Computed values

Formula	Symmetry	Case	Theory	Result	expt.
β-V₂N	-	neutral nitrogen vacancy	r2SCAN	M_tot(with vacancy) − M_tot(pristine) 0.00 μB	-
CsCl-type TiRu	-	-	r²SCAN, at 300 K with vibrations	vibrationally corrected r²SCAN volume at 300 K 14.51 Å^3/atom	volume 14.42 Å³/atom (diffraction)
tetragonal ZrVGe	I4/mmm	-	r2SCAN	largest atomic magnetic moment 1.26 μB; saturation magnetization 0.00 T; abs(P(E_F)) 0.00 %; min(E_non-FM) − E_FM -48 meV per magnetic atom	-
Al2SeO6	Pnnm	-	r²SCAN+rVV10	bulk modulus 181 GPa	-